According to r2SCAN, magnesium bismuthide (Mg3Bi2) [R-3c, No. 167] has a lattice parameter a of 7.513 Å, a unit-cell parameter c of 17.68 Å, a ρ of 5.658 g/cm3, a mean nearest-neighbor separation of 2.906 Å and a shortest interatomic distance d_min of 2.906 Å. In experiments on Mg3Bi2 (P-3m1), the density is 5.945 g/cm³ (298 K).
At the PBE0 level, AgIn5Se8 [P-42m, No. 111] shows a calculated energy gap of 1.76 eV. In experiments on AgIn5Se8 (P-42m), the band gap is 1.1 eV (polycrystal, UV-vis absorption edge).
At the PBEsol+D3(BJ) level, Sr2CdAs2(100) [Cmc2_1, No. 36] (8.8 Å thick) shows an EA of 3.35 eV.
According to r2SCAN, MnPdNi6 [P-6m2, No. 187] has a mean atomic volume of 11.5 Å³ per atom.
According to PBEsol, Bi4MoWO12 [Cm, No. 8] (remark: doubtful: the cell and its end members may not have kept one structure) has a mixing energy relative to Bi2WO6 and Bi2MoO6 in the C2/m structure of -0.260 meV/atom.
At the vdW-DF-C09 level, a two-dimensional (2D) nanosheet of Cu2HfSe3 [P2_1/m, No. 11] (2-layer slab) shows a CBM effective mass of 0.32 m0.
At the PBEsol+D3(BJ) level, the neutral As vacancy (V_As) (next to 1 B) in Ga2B4As3Sb3 [P3m1, No. 156] (36 atoms per supercell, pure elements as reference) (remark: doubtful: it includes the strain energy of another functional's geometry) shows a defect formation enthalpy ΔH_f of 2.57 eV.
According to r2SCAN, TiVC(100) [I-4m2, No. 119] (6.2 Å thick) has a surface energy γ of 2.15 J/m².
According to HSE06, Cs2LiAgBr3Cl [P4mm] (remark: doubtful: the cell and its end members may not have kept one structure) has a mixing energy relative to Cs2LiAgBr4 and Cs2LiAgCl4 in the P4mm structure of -0.198 meV/atom.
According to HSE06, Hf4C3N(110) [P4/mmm, No. 123] (6.9 Å thick) (remark: doubtful) has a vacuum work function of 3.24 eV.
At the LDA level, the neutral Mg vacancy (V_Mg) in MgMnSi [P4/nmm, No. 129] (simulation box of 24 atoms) shows a near-Fermi-level density of states (DOS, window half-width ≈ 0.4 eV) of 0.541 states/eV per atom, an electron spin polarization in an energy window around E_F of -23.77 %, a total magnetic moment per cell of 14.81 Bohr magnetons and a maximum local spin moment of 2.147 Bohr magnetons.
At the r2SCAN+SOC level, LaAlGe2(001) [Cmcm, No. 63] (11.8 Å thick) shows a near-Fermi-level density of states (DOS, window half-width ≈ 0.2 eV) of 0.400 states/eV per atom.
According to r2SCAN, a Sc atom occupying a W lattice site (Sc_W) in tungsten trioxide (WO3) [P-42_1m, No. 113] (1/8 substitution) has a total magnetic moment per cell of 3 Bohr magnetons and a maximum local spin moment of 0.968 Bohr magnetons.
According to HISS, BaMnPtO6(11-20) [P312, No. 149] (10.2 Å thick) has an E_vac − E_VBM of 7.28 eV.
According to PBEsol, a (110) thin film of Sr4Mg3 (around 9 angstroms thick, outermost magnesium swapped out for calcium) has a vacuum work function of 2.67 eV.
At the HSE06 level, YSiO(11-20) [R-3m, No. 166] (7.5 Å thick) shows a calculated energy gap of 0.28 eV.
According to PBEsol, Hf2ZnC [Cmcm, No. 63] (remark: without LO-TO splitting) has a highest optical phonon frequency at Γ of 611 1/cm.
At the PBEsol level, a neutral Hf-on-Co antisite (Hf_Co) in HfCoPtIn [R3m, No. 160] (simulation box of 32 atoms) shows a near-Fermi-level density of states (DOS, window half-width ≈ 0.4 eV) of 0.628 states/eV per atom, an electron spin polarization in an energy window around E_F of 2.60 %, a total magnetic moment per cell of 3.256 Bohr magnetons and a maximum local spin moment of 1.289 Bohr magnetons.
According to r2SCAN, a Sb atom occupying a P lattice site (Sb_P) in hexagonal bismuth phosphate [P3_121, No. 152] (1/6 substitution) has a lattice parameter a of 7.068 Å, a unit-cell parameter c of 6.596 Å, an average bond length at the dopant site (4 nearest neighbors) of 1.867 Å and an atomic volume change ΔΩ/Ω_0 of 4.263 %.
According to HSE06, Bi substituting for Tc in SrTcO3 [C2/m] (1 in 6) (remark: doubtful: two programs disagree under PBEsol) has a substitutional energy of 3.12 eV.
According to PET-MAD-S 1.6+D3(BJ) (machine-learned potential), FrAgSnCl4F2 [C2, No. 5] has a formation enthalpy of -1.76 eV per atom.
According to r2SCAN, PdPt3Ge2 [Pmc2_1, No. 26] has a lattice parameter a of 3.733 Å, a cell length b of 7.579 Å and a unit-cell parameter c of 6.592 Å.
At the HSE06 level, Mg7AlPt4 [Imma] (far pair) shows a near-Fermi-level density of states (DOS, window half-width ≈ 0.4 eV) of 0.284 states/eV per atom.
At the HSEsol level, a sheet of Pt2S3Se shows an EA of 4.32 eV.